According to DFT (PBE), NiAuSn$_2$ intermetallic (space group P$\bar{3}$m1) has a cell volume per atom of 20.2 Å³ per atom.

At the PET-MAD-S 1.6+D3(BJ) (machine-learned potential) level, ordered In$_{0.5}$Ga$_{0.5}$N (space group P3m1) shows a cell volume per atom of 13.3 Å³ per atom.

According to GFN1-xTB (tight binding), PbSi$_3$GeC$_5$ (space group R3m) has a cell volume per atom of 12.5 Å³ per atom.

At the PET-MAD-S 1.6 (machine-learned potential) level, ordered Ge$_{0.75}$Sn$_{0.25}$ (space group Pmn2$_1$) shows a cell volume per atom of 25.9 Å³ per atom.

At the DFT (PBEsol) level, VNbTiHfO$_8$ (space group Pm) shows a cell volume per atom of 11.1 Å³ per atom.

According to PET-OMat-S+D3(BJ) (machine-learned potential), Zn$_2$Hg$_2$CdMg$_3$Te$_8$ (space group C2) has a cell volume per atom of 32.4 Å³ per atom.

At the DFT (PBEsol) level, RuNi$_3$ intermetallic (space group Pmmn) shows a cell volume per atom of 11.1 Å³ per atom.

At the PBE+D3(BJ) level, WSSe (space group P-3m1) shows a cell volume per atom of 18.6 Å³ per atom.

At the SevenNet-l3i5 (machine-learned potential) level, the cerium tin oxide CeSnO$_4$ (space group I4$_1$/amd) shows a cell volume per atom of 15.5 Å³ per atom.

At the PET-MAD-S 1.6 (machine-learned potential) level, Si$_2$GeC (space group P$\bar{4}$m2) shows a cell volume per atom of 15.0 Å³ per atom.

According to DFT (PBE), Ba2SrPbO (space group P4/mmm) has a cell volume per atom of 31.8 Å³ per atom.

In experiments on ZrPtGe (Pnma), the volume is 16.91 Å³/atom (295 K, diffraction). According to DFT (PBEsol), the zirconium platinum germanide ZrPtGe (space group F$\bar{4}$3m) has a cell volume per atom of 19.2 Å³ per atom.

At the DFT (PBEsol) level, Ti$_2$Ni$_2$GePt (space group Pmn2$_1$) shows a cell volume per atom of 14.1 Å³ per atom.

According to PW91, the tantalum titanium silicide TaTi$_3$Si$_4$ (space group Fmmm) has a cell volume per atom of 15.1 Å³ per atom.

At the DFT (PBEsol) level, ordered AgBr$_{0.75}$Cl$_{0.25}$ (space group Pm$\bar{3}$m) shows a cell volume per atom of 22.2 Å³ per atom.

At the MACE-MPA-0 (machine-learned potential) level, CdMgSe$_2$O$_8$ (space group C2/m) shows a cell volume per atom of 14.0 Å³ per atom.

In experiments on NaS (R-3m), the volume is 26.23 Å³/atom (diffraction). According to PET-MAD-S 1.6+D3(BJ) (machine-learned potential), β-NaS has a cell volume per atom of 21.2 Å³ per atom.

According to PET-OMat-S (machine-learned potential), Ga$_3$P$_2$N (space group Cmc2$_1$) has a cell volume per atom of 17.3 Å³ per atom.

According to r2SCAN+D4, ordered Mg$_{0.25}$Hg$_{0.75}$S (space group P3m1) has a cell volume per atom of 24.9 Å³ per atom.

Experiment gives AgZr (P4/nmm) a volume of 19.85 Å³/atom (diffraction). At the DFT (PBEsol) level, γ-CuTi-type AgZr shows a cell volume per atom of 19.4 Å³ per atom.

According to SevenNet-0 (machine-learned potential), the lithium copper oxide LiCuO$_2$ (space group C2/m) has a cell volume per atom of 9.8 Å³ per atom.

In experiments on PbSe (Fm-3m), the volume is 28.45 Å³/atom (120 K, diffraction). At the GFN1-xTB (tight binding) level, clausthalite (PbSe) shows a cell volume per atom of 26.0 Å³ per atom.

At the DFT (PBE) level, ordered Hf$_{0.5}$Ti$_{0.5}$N (space group P4/mmm) shows a cell volume per atom of 10.7 Å³ per atom.

According to PBEsol+D3(BJ), ZnHgSeTe (space group R3m) has a cell volume per atom of 27.4 Å³ per atom.